Simulation summary

calcium tetraborate (space group Cmcm) by SevenNet-0 (machine-learned potential) => ΔEf -2.61 eV per atom; vs observed: CaB4O7 (amorphous): formation enthalpy -790.48 kcal/mol
Cs2USe4 (space group I4/mmm) by r2SCANh => calculated lowest direct band-gap energy E_dir 0.942 eV
ScTiRu (space group P-62m) by HSE => density of states N(E) averaged over approximately EF ± 0.2 eV 0.846 states/eV per atom
Ir4Ni5 (space group I4/mmm) by GGA-PBEsol => magnetization M 0.07 Bohr magnetons per atom
iron monoxide (space group P63/mmc), 120° spin spiral by GGA-PBEsol => density of states N(E) averaged over approximately EF ± 0.4 eV 1.081 states/eV per atom, largest local spin magnetic moment μ_spin 3.364 μB; vs observed: FeO (Fm-3m): ordered moment 4.03 μB (for Fe, for the composition Fe₀.₉₉O, at 8 K, by neutron diffraction, on a powder)
Pt7Pd (space group Fm-3m) by TM => ΔEf -0.01 eV per atom
CoRhCl6 (space group R-3) by revTPSS => density of states N(E) averaged over approximately EF ± 0.2 eV 0.804 states/eV per atom, spin polarisation near the Fermi level -28.07 %, largest local spin magnetic moment μ_spin 2.524 μB
KInP2S7 (space group C2), at 1 GPa by PET-OMat-S (machine-learned potential) => cell volume per atom 25.2 Å³ per atom; vs observed: KInP2S7 (C2) at ambient pressure: volume 24.74 Å³/atom (diffraction)
RbBe4As2P (space group C2/m) by PBEsol+SOC => calculated Eg 0.00 eV
Bi2RuScO6 (space group P4/mmm), same cell size and shape as Bi2RuFeO6 by DFT-LDA => calculated Eg 0.00 eV
Sr2LuNbO6 (space group C2/m) by HLE16 (remark: doubtful) => average electron effective mass 1.28 m_0
MoPd (space group Pmma), +4.5% (100) biaxial strain by GGA-PBEsol => density of states N(E) averaged over approximately EF ± 0.2 eV 0.871 states/eV per atom, average Fermi velocity 3.333 10⁵ m/s, strain energy per atom 76.68 meV per atom, average in-plane normal stress (+ tensile, − compressive) 16.48 GPa
Cu2B2SSe3 (space group P1) by PET-OMat-S+D3(BJ) (machine-learned potential) => cell volume per atom 15.8 Å³ per atom
Hf3Sn (space group Pm-3n), same cell size and shape as Nb3Sn by PET-MAD-S 1.6 (machine-learned potential) => bulk modulus B 172 GPa
Zr3Co3Zn2Hg (space group Amm2), -3% (001) biaxial strain by GGA-PBEsol => cell volume per atom 15.2 Å³ per atom
BaAgGa3 (space group I4mm) by GGA-PBEsol => cell volume per atom 22.2 Å³ per atom
SrAg2S2 (space group I41/amd), uniaxial ε_[100] = +1.5%, ε⊥ = 0 by r²SCAN (remark: doubtful: the result may have an error that comes from the set-up or the analysis) => average electron effective mass 0.35 m_0
Ca2ZnO3 (space group P-3m1) by GGA-PBEsol => C13 80.53 GPa, C33 228.5 GPa, C44 57.40 GPa, Poisson's ratio (Hill) 0.340, aggregate compressional wave velocity VP 6.682 km/s, transverse elastic wave velocity in the polycrystal 3.292 km/s
PbHgSe2 (space group P3m1) by GGA-PBEsol => ΔEf -0.32 eV per atom
WTlF6 (space group R-3) by MS-B86bl => calculated Eg 0.00 eV
rutile vanadium(IV) oxide, +3.38% shear, axes [110] and [001] by PBEsol+DMFT => calculated Eg 0.00 eV; vs observed: unstrained VO2 (monoclinic): band gap 0.7 eV (semiconducting phase below 68 C)
Cd2SO4 (space group P2/c) by r2SCAN+D3(BJ) => average first-shell bond length around the Cd site 2.310 Å
CuGaCl3Br (space group P1) by GGA-PBEsol => average electron effective mass 0.47 m_0
Al5B2P2As5 (space group R3m), +3% biaxial strain in the (0001) plane, other dimensions held by r²SCAN => hole conductivity effective mass (directional harmonic mean) 0.257 m_0, strain energy per atom 21.27 meV per atom, average in-plane normal stress (+ tensile, − compressive) 5.441 GPa